According to HSE06, CdMn3Se2Te2 [R3m] (at a pressure of 0.5 GPa) (remark: not the ground state; doubtful) has a calculated band gap of 0.92 eV.
At the HSE06 level, Ba6MgCu intermetallic [I4/mmm] shows a volume of 52.2 Å³ per atom.
According to r²SCAN, Cu4GaInMnZn [P4/mmm] has a density of states within about 0.2 eV of the Fermi level of 0.306 states/eV per atom, a spin polarisation near the Fermi level of -19.92 % and a largest spin moment on one atom of 3.804 μB.
At the MACE-MPA-0 (machine-learned potential) level, GeLaPd2Sb [P4/nmm] shows a volume of 21.4 Å³ per atom.
According to OFR2, AgAu5Ga2Bi2 [P3m1] has a density of states within about 0.2 eV of the Fermi level of 0.378 states/eV per atom.
At the PET-OMAD-S+D3(BJ) (machine-learned potential) level, C8H6Br4 [P-1] (at 2 GPa) shows a volume of 12.2 Å³ per atom. As measured, C8H6Br4 (P-1) at ambient pressure has a volume of 14.70 Å³/atom (100 K, diffraction).
According to PET-OMat-S (machine-learned potential), Ga4AlBP6 [P3m1] has an elastic constant C44 of 46.82 GPa, a Poisson's ratio (Hill average) of 0.244, a Vickers hardness (empirical estimate) of 7.807 GPa, a longitudinal speed of sound in a polycrystal of 6.511 km/s, a transverse speed of sound in a polycrystal of 3.788 km/s and an elastic Debye temperature of 466.4 K.
At the PET-OMAD-S (machine-learned potential) level, Y2Mn2Ga2B [C2/m] (+0.5% biaxial strain in the (100) plane) shows a volume of 16.4 Å³ per atom.
According to WC, CsAuSe2 [P4/mbm] (at 1 GPa) has a calculated smallest direct gap of 1.244 eV.
At the r²SCAN level, LaZrN2 [R-3m] (+0.75% biaxial strain in the (0001) plane) shows a density of states within about 0.2 eV of the Fermi level of 0.265 states/eV per atom, a mean Fermi velocity of 7.489 10⁵ m/s, an energy relative to the unstrained cell of 1.497 meV/atom and a mean in-plane stress, positive in tension of 2.329 GPa.
At the r²SCAN level, GdAgS2 [I41md] shows a calculated band gap of 1.28 eV.
At the r²SCAN level, ordered Zr0.75Ti0.25Se [Fdd2] shows a lattice constant a of 12.15 Å, a lattice constant b of 14.55 Å, a lattice constant c of 7.020 Å, a density of 6.826 g/cm³, a mean distance to the nearest neighbour of 2.698 Å and a shortest distance from Se to its first shell of neighbours of 2.679 Å.